Calculated properties

Within PET-OMat-S (machine-learned potential), iron oxyfluoride (Pmn2₁) (under biaxial strain of -1.2% in the (001) plane) is found to have a V/N of 11 A^3/atom.
As measured, PbSiO3 (P2/c) has a volume of 14.93 Å³/atom (diffraction). lead metasilicate (Pm3̄m) was studied in PET-OMat-S (machine-learned potential), where its V/N equals 11 A^3/atom.
Experiment gives LaAs (Fm-3m) a volume of 29.09 Å³/atom (diffraction). lanthanum arsenide (F4̄3m) was studied in PBE+D3(BJ), where its V/N equals 38 A^3/atom.
When SiC (24-layer polytype, R3m) at ambient pressure is measured, the volume is 10.37 Å³/atom (diffraction). 24R-SiC (R3m) (at 1.5 GPa) was studied in SevenNet-l3i5 (machine-learned potential), where its V/N equals 10 A^3/atom.
GeSiO₄ (P2₁/c) was studied in rigid-ion Morse (force field), where its V/N equals 9 A^3/atom.
Within GGA-PBE, CoTb₂ErGe₂ (Pnma) is found to have a V/N of 22 A^3/atom.
Within GGA-PBE, Au₃CuSn₄ (P3̄m1) (under biaxial strain of -1% in the (0001) plane) is found to have a V/N of 22 A^3/atom.
lanthanum lutetium oxide (P3m1) (at 4 gigapascals) was studied in GGA-PBEsol, where its V/N equals 14 A^3/atom.
SnGe2C (P-6m2) was studied in r2SCAN meta-GGA, where its V/N equals 20 A^3/atom.
Within PBE+U, FeNbO3 (Cmcm) is found to have a V/N of 12 A^3/atom.
Within GFN1-xTB (tight binding), Ga5PAs4 (I-4) (-1.5% biaxial strain in the (001) plane) is found to have a V/N of 23 A^3/atom.
AlGaO₃ (R3c) was studied in r2SCAN meta-GGA, where its V/N equals 9 A^3/atom.
SiGeP₂O (P2₁) was studied in SevenNet-l3i5+D3(BJ) (machine-learned potential), where its V/N equals 17 A^3/atom.
cadmium tin nitride (R3m) was studied in GGA-PBE, where its V/N equals 16 A^3/atom.
Within GGA-PBE, Zr₃HfS₈ (I4̄2m) is found to have a V/N of 21 A^3/atom.
Within PET-OMAD-S (machine-learned potential), SnSi2 (P-3m1) is found to have a V/N of 24 A^3/atom.
CoCdO₂ (P4̄m2) (under uniaxial strain of +0.5% in the [110] direction) was studied in MACE-MPA-0 (machine-learned potential), where its V/N equals 14 A^3/atom.
Sc₃Si₂N₃O₄ (I4̄m2) (at 10 gigapascals) was studied in GGA-PBEsol, where its V/N equals 9 A^3/atom.
Within GGA-PBE, NbTaN₂ (C2) is found to have a V/N of 11 A^3/atom.
Within PET-OMat-S (machine-learned potential), HfV3Si3Ge (Pm) is found to have a V/N of 15 A^3/atom.
CuAgCl₂ (R3m) (at 1.5 gigapascals) was studied in GFN1-xTB (tight binding), where its V/N equals 23 A^3/atom.
CdZn2S3 (Imm2) (+1% biaxial strain in the (100) plane) was studied in GGA-PBEsol, where its V/N equals 21 A^3/atom.
ScCuAsCl (R3m) was studied in PBE+D3(BJ), where its V/N equals 22 A^3/atom.
NbHf₂TiC₄ (C2/m) (under biaxial strain of +0.8% in the (100) plane) was studied in GGA-PBEsol, where its V/N equals 11 A^3/atom.
Within GGA-PBEsol, HfSi2N4 (Cc) is found to have a V/N of 11 A^3/atom.
In the lab, unstrained HfGeO4 (I41/a) shows a volume of 10.34 Å³/atom (diffraction). Within GGA-PBE, scheelite-type hafnium germanate (under uniaxial strain of -1% in the [100] direction) is found to have a V/N of 11 A^3/atom.
Within GGA-PBE, AlIn₄As₅ (R3m) is found to have a V/N of 28 A^3/atom.
SrMn2F8 (I422) was studied in PBE+U, where its V/N equals 16 A^3/atom.
Within DFT-LDA, iron palladium (Pm3̄m) (at 3 gigapascals) (remark: not the ground state) is found to have a V/N of 13 A^3/atom.
NbBiBa₂O₆ (P4/mmm) was studied in GGA-PBE, where its V/N equals 17 A^3/atom.
Within r2SCAN meta-GGA, Zr₃HfC₄ (Pm3̄m) (under uniaxial strain of +1% in the [111] direction) is found to have a V/N of 13 A^3/atom.
Within vdW-DF-C09, NbWC (P3m1) (-1% uniaxial strain along [11-20]) is found to have a V/N of 13 A^3/atom.